1. BeZn5S4Te2 (R3): SCAN (remark: doubtful: it includes the strain energy of another functional's geometry) formation energy per atom -0.74 eV per atom
2. Cs2PbF2Br2Cl2 (Fmmm): DFT (r2SCAN) calculated lowest direct band-gap energy E_dir 1.652 eV
3. MgHgBeS3 (P3m1): PET-MAD-S 1.6+D3(BJ) (machine-learned potential) lowest zone-centre optic mode frequency (negative when imaginary) 16.25 cm^-1
4. Ag5 Zn2 (I4/mmm): DFT-PBEsol bulk modulus B 113 GPa
5. Cd1 Hg1 Mg1 Pb1 Se4 (I-4), external pressure of 3 GPa: DFT (LDA) calculated lowest direct band-gap energy E_dir 1.587 eV
6. Mn2 S3 Se3 V2 (Pm): hybrid DFT (HSE06) net magnetization 1.20 μB/atom
7. As2 Ga5 In3 P6 (R3m): PET-OMAD-S (machine-learned potential) single-crystal elastic constant C44 30.53 GPa, polycrystalline Poisson's ratio ν (Hill average) 0.283, calculated Vickers hardness (empirical relation) 5.224 GPa, polycrystalline longitudinal elastic wave velocity v_l 4.928 km/s, transverse wave speed c_T in a polycrystalline solid 2.713 km/s, Debye temperature derived from elastic moduli 317.9 K
8. HgPbZn2S3Se (Cm): hybrid DFT (HSE06) calculated band-gap energy 2.03 eV
9. Co8 Mo1 Nb1 Ru4 W2 (I4mm), external pressure of 5 GPa: PBEsol+DMFT largest long-lived d-shell local moment in the paramagnetic state 0.184 μ_B, max. instantaneous d moment 1.762 μ_B, mass enhancement m*/m 1.367
10. Ba3Bi2C7 (I4/mmm): mBEEF (remark: doubtful: it includes the strain energy of another functional's geometry) formation energy per atom 2.02 eV per atom
11. Ge4 Nb1 Ti2 Zr3 (Amm2), (100) biaxial strain, ε = +0.8%: WC density of states within about 0.2 eV of the Fermi energy 0.849 states/eV per atom
12. Al2 As1 Bi1 H2 Rb2 (Pm), uniaxial [010] strain of -2.4%, laterally clamped: hybrid DFT (HSE06) mean NN distance 2.164 angstrom, distance from aluminum to the closest atom in its first coordination shell 1.655 angstrom, distance from Al to its farthest first-shell neighbor 1.659 angstrom
13. C12H10Cl2ZnN2O4 (P-1), -3% uniaxial strain along [100]: r²SCAN+D3(BJ) (remark: doubtful: the cell isn't fully relaxed) directionally averaged hole effective mass (harmonic mean) 1.290 mₑ, E_strained − E_unstrained 1.067 meV atom⁻¹, uniaxial stress (+ tensile, − compressive) -1.111 GPa
14. Fe1 Nb6 Sn2 (P-62m): DFT (LDA) density of states within about 0.2 eV of the Fermi energy 0.793 states/eV per atom
15. MgHgZn2TeSe3 (Cc): DFT (LDA) (remark: doubtful: it includes the strain energy of another functional's geometry) energy relative to the Cm ordering with 67% unlike pairs -1.912 meV atom⁻¹
16. B2 Cr1 Mo1 (Amm2): r²SCAN+SOC density of states within about 0.2 eV of the Fermi energy 0.530 states/eV per atom
17. Ag2 Mn1 Sb2 Se6 (C2/m), in the Ag2Sb2MnS6 lattice: PBEsol+DMFT largest long-lived d-shell local moment in the paramagnetic state 4.192 μ_B, max. instantaneous d moment 4.271 μ_B
18. monoclinic indium digermanate, (100) biaxial strain, ε = -2.4%: vdW-DF-cx volume 12.9 A^3/atom [experiment: unstrained In2Ge2O7 (C2/m): volume = 12.73 Å³/atom (300 K, diffraction)]
19. Zn2CdTe3 (Cmc21): SevenNet-0+D3(BJ) (machine-learned potential) formation energy per atom -0.38 eV per atom
20. Mo1 S4 Te2 W2 (P3m1): DFT (LDA) calculated lowest direct band-gap energy E_dir 0.631 eV
21. Al1 B1 Ga3 P5 (R3m): DFT-PBEsol lowest zone-centre optic mode frequency (negative when imaginary) 60.18 cm^-1
22. HoGa2 (Fd-3m): MACE-MPA-0 (machine-learned potential) arithmetic mean of the Voigt and Reuss shear moduli 41.27 GPa, Young's modulus (Voigt–Reuss–Hill average) 102.5 GPa, single-crystal elastic constant C11 132.6 GPa, single-crystal elastic constant C12 32.89 GPa, single-crystal elastic constant C44 36.37 GPa, polycrystalline Poisson's ratio ν (Hill average) 0.242
23. Cl1 O3 Rb1 U1 (P2_1/m), +1% [100] uniaxial strain: DFT (r2SCAN) (remark: without LO-TO splitting) highest optical phonon frequency at Γ 838 cm^-1
24. P1 Sb1 Zn1 (R3m): DFT-PBEsol formation energy per atom 0.14 eV per atom